DFT results

At the DFT-r2SCAN level, zircon lutetium vanadate (+1.5% strain applied along the [001] axis) shows a lowest optical phonon at the zone centre (negative if imaginary) of 100.4 cm⁻¹. According to rVV10, Ge2V2Te5 [P-3m1] has a lowest optical phonon at the zone centre (negative if imaginary) of -44.11 cm⁻¹. According to SevenNet-l3i5 (machine-learned potential), InB4Sb5 [Cm] has a lowest optical phonon at the zone centre (negative if imaginary) of 41.78 cm⁻¹. According to DFT-PBE, Ga3PAs2 [Imm2] has a lowest optical phonon at the zone centre (negative if imaginary) of 67.64 cm⁻¹. At the PBE+D3(BJ) level, InTe [C2/m] shows a lowest optical phonon at the zone centre (negative if imaginary) of 44.47 cm⁻¹. At the MACE-MPA-0 (machine-learned potential) level, TaWN2 [Pmm2] (+1% isotropic strain within the (010) plane) shows a lowest optical phonon at the zone centre (negative if imaginary) of 113.1 cm⁻¹. According to PET-OMat-S (machine-learned potential), ordered Cd0.5Zn0.5Te [R3m] (-1.2% isotropic strain within the (0001) plane) has a lowest optical phonon at the zone centre (negative if imaginary) of 33.22 cm⁻¹. At the PET-OMat-S (machine-learned potential) level, TiTaRu2 [P4/mmm] (+2% strain applied along the [001] axis) shows a lowest optical phonon at the zone centre (negative if imaginary) of 122.2 cm⁻¹. According to DFT-PBEsol, Al2CTe [R3m] (under +3% shear between [1-100] and [0001]) has a lowest optical phonon at the zone centre (negative if imaginary) of 106.6 cm⁻¹. According to PET-OMat-S (machine-learned potential), WSi [P-6m2] has a lowest optical phonon at the zone centre (negative if imaginary) of 319.4 cm⁻¹. According to DFT-r2SCAN, WS3 [P4/nmm] (remark: doubtful: it relaxed to a cell whose proportions differ from the given one's by over 8%) has a lowest optical phonon at the zone centre (negative if imaginary) of -114.6 cm⁻¹. According to DFT-PBEsol, a sheet of FeSe (remark: doubtful) has a lowest optical phonon at the zone centre (negative if imaginary) of 148.0 cm⁻¹. According to DFT-PBEsol, TlIn2P3 [P3m1] (+4.5% [1-100] uniaxial strain, lateral dimensions fixed) has a lowest optical phonon at the zone centre (negative if imaginary) of 38.68 cm⁻¹. According to PET-MAD-S 1.6 (machine-learned potential), hafnium disilicide [Fddd] (in the VSi2 lattice) has a lowest optical phonon at the zone centre (negative if imaginary) of 151.4 cm⁻¹. According to PET-OMat-S (machine-learned potential), VCo2 [P-3m1] has a lowest optical phonon at the zone centre (negative if imaginary) of 67.38 cm⁻¹. According to SevenNet-0 (machine-learned potential), LaYNi2O6 [P4/mmm] has a lowest optical phonon at the zone centre (negative if imaginary) of -132.5 cm⁻¹. According to AM05, InF3 [R-3c] (at 10 GPa) has a lowest optical phonon at the zone centre (negative if imaginary) of -31.26 cm⁻¹. At the DFT-PBE level, a 2D form of TaPtS4 (both in-plane lattice constants changed by +1.5%) shows a lowest optical phonon at the zone centre (negative if imaginary) of -82.06 cm⁻¹. At the DFT-PBEsol level, hexagonal trisodium antimonide (+1.5% isotropic strain within the (0001) plane) shows a lowest optical phonon at the zone centre (negative if imaginary) of 45.22 cm⁻¹. According to SevenNet-l3i5 (machine-learned potential), ordered AlSe0.25S0.75 [Pm] (remark: doubtful: it relaxed to a cell whose proportions differ from the given one's by over 8%) has a lowest optical phonon at the zone centre (negative if imaginary) of 68.64 cm⁻¹. According to MACE-MPA-0 (machine-learned potential), TlBiGe2N4 [I-4] (remark: doubtful: it relaxed to a cell whose proportions differ from the given one's by over 8%) has a lowest optical phonon at the zone centre (negative if imaginary) of -33.82 cm⁻¹. At the PET-OMat-S+D3(BJ) (machine-learned potential) level, InGaAlN3 [Cm] shows a lowest optical phonon at the zone centre (negative if imaginary) of 92.05 cm⁻¹. According to PET-OMAD-S (machine-learned potential), YGaScN3 [Cm] has a lowest optical phonon at the zone centre (negative if imaginary) of 138.6 cm⁻¹. According to PET-MAD-S 1.6 (machine-learned potential), TiSiC2 [P63mc] (-1% isotropic strain within the (0001) plane) has a lowest optical phonon at the zone centre (negative if imaginary) of 123.5 cm⁻¹. At the DFT-PBE level, w-boron monoarsenide (+2% isotropic strain within the (0001) plane) shows a lowest optical phonon at the zone centre (negative if imaginary) of 131.5 cm⁻¹, a mean electronic relative permittivity of 9.826 and a long-wavelength refractive index (mean over directions) of 3.135. In the lab, unstrained BAs (F-43m) shows a refractive index of 3.29 (at 657 nm, Fabry-Perot interference). According to DFT-PBEsol, CdBe3F8 [C2/m] has a lowest optical phonon at the zone centre (negative if imaginary) of -366.6 cm⁻¹, a mean electronic relative permittivity of 2.478 and a long-wavelength refractive index (mean over directions) of 1.574. According to MACE-MPA-0 (machine-learned potential), CaZrRh6Si4 [P6/mmm] has a lowest optical phonon at the zone centre (negative if imaginary) of -127.2 cm⁻¹. At the PET-OMAD-S (machine-learned potential) level, WMoSi4 [P2] shows a lowest optical phonon at the zone centre (negative if imaginary) of 119.8 cm⁻¹. At the DFT-PBE level, FeSi-type osmium monosilicide shows a lowest optical phonon at the zone centre (negative if imaginary) of 122.6 cm⁻¹. According to GFN1-xTB (tight binding), a 2D form of moly disulfide (+3% uniaxial strain along the shortest lattice vector, other dimensions fixed) has a lowest optical phonon at the zone centre (negative if imaginary) of 231.4 cm⁻¹. At the PET-OMat-S (machine-learned potential) level, SrAu5 [P6/mmm] shows a lowest optical phonon at the zone centre (negative if imaginary) of 37.38 cm⁻¹. According to DFT-r2SCAN, KLaTi2O6 [Fm-3m] has a lowest optical phonon at the zone centre (negative if imaginary) of -143.1 cm⁻¹.